Calculated properties

crystal, symmetry, system, method, "proportion of lattice thermal conductivity due to interband phonon tunnelling at 300 K (Boltzmann transport, machine-learned interatomic potential) [%]", four-phonon scattering rate normalized to the total rate for heat-carrying phonons at 300 K (BTE with MLP force constants) [%], "MFP below which phonons contribute 50% of κ_lat at 300 K (ML potential, BTE) [nm]", BTE-calculated a-axis lattice thermal conductivity κ_L at T = 300 K using a machine learning potential (MLP) [W/m·K], MLIP-based phonon thermal conductivity in the b direction at 300 K from Boltzmann transport theory [W/m·K], lattice contribution to the c-axis thermal conductivity at 300 K from Boltzmann transport theory with a machine learning potential (MLP) [W/m·K], experimental value
AlBa3N3, "P63/m, hexagonal", temperature: 300, "Boltzmann equation in PET-MAD, on a structure that the potential relaxed and DFT didn't", 10.04, 13.9, 17.1, 1.60, 1.60, 2.91, -
O13PbSi3Y4, "P63, hexagonal", temperature: 300, "Boltzmann equation in PET-MAD, on a structure that the potential relaxed and DFT didn't", 53.57, 8.3, 2.6, 1.04, 1.04, 1.51, -
AlO6TeY, "P312, trigonal", temperature: 300, "Boltzmann equation in PET-MAD, on a structure that the potential relaxed and DFT didn't", 1.38, 2.6, 49.6, 14.17, 14.17, 11.18, -
ordered K2AgIn0.5Al0.5As2, "C2/m, monoclinic", temperature: 300, "Boltzmann equation in PET-MAD, on a structure that the potential relaxed and DFT didn't", 27.00, 14.0, 14.4, 0.51, 0.87, 0.51, -
ordered Hg0.5Zn0.5Te, "I-42d, tetragonal", temperature: 300, "Boltzmann equation in PET-MAD, on a structure that the potential relaxed and DFT didn't", 4.47, 26.5, 97.0, 1.62, 1.62, 1.61, -
Cu2O4Y, "I41/a, tetragonal", temperature: 300, "Boltzmann equation in PET-OMat, on a structure that the potential relaxed and DFT didn't", 3.96, 3.8, 42.9, 10.92, 10.92, 11.49, -
AlTaO4, Pbcn, temperature: 300, "Boltzmann equation in PET-MAD, on a structure that the potential relaxed and DFT didn't", 6.10, 4.4, 39.0, 13.68, 7.37, 11.85, "AlTaO4 (C2/m): thermal conductivity 3.9 W/(m K) (polycrystal, 94.5% dense, 298 K, laser flash with DSC heat capacity)"
TlAlSiO4, R3c, temperature: 300, "Boltzmann equation in PET-MAD, on a structure that the potential relaxed and DFT didn't", 31.69, 9.1, 4.6, 1.50, 1.50, 1.40, -
CSi, "F-43m, cubic", "temperature: 300, grain: 20", "Boltzmann equation in PET-MAD, on a structure that the potential relaxed and DFT didn't", 1.00, 2.0, 666.7, 485.16, 485.16, 485.16, "thermal conductivity 490 W/(m K) (β (3C), single crystal, 300 K)"
Be3HgTe4, "P-4m2, tetragonal", temperature: 300, "Boltzmann equation in PET-MAD, on a structure that the potential relaxed and DFT didn't", 1.70, 10.5, 31.4, 5.97, 5.97, 2.08, -
BaO5Si2, "Pnma, orthorhombic", temperature: 300, "Boltzmann equation in PET-MAD, on a structure that the potential relaxed and DFT didn't", 13.87, 12.3, 4.1, 1.66, 2.73, 2.79, -
GaLiO2, "R-3m, rhombohedral", temperature: 300, "Boltzmann equation in PET-MAD, on a structure that the potential relaxed and DFT didn't", 4.27, 9.4, 15.4, 12.03, 12.03, 5.65, "GaLiO2 (Pna21): thermal conductivity 17 W/(m K) (single crystal, 295 K, 3-omega)"
FeTe2, "Pa-3, cubic", "temperature: 300, grain: 50", "Boltzmann equation in PET-MAD, on a structure that the potential relaxed and DFT didn't", 1.55, 2.4, 76.1, 11.78, 11.78, 11.78, "FeTe2 (Pnnm): thermal conductivity 3.36 W/(m K) (polycrystal, 300 K, measured total)"
Al2AuKSe4, "I41/acd, tetragonal", temperature: 300, "Boltzmann equation in PET-MAD, on a structure that the potential relaxed and DFT didn't", 35.44, 10.1, 29.3, 0.56, 0.56, 0.80, -
F3MgO3SnV, "Pmn21, orthorhombic", temperature: 300, "Boltzmann equation in PET-OMat, on a structure that the potential relaxed and DFT didn't", 6.45, 6.1, 21.2, 13.34, 4.49, 7.71, -
Be2Te3Zn, "I-4m2, tetragonal", temperature: 300, "Boltzmann equation in PET-MAD, on a structure that the potential relaxed and DFT didn't", 0.20, 9.5, 209.0, 26.21, 26.21, 18.06, -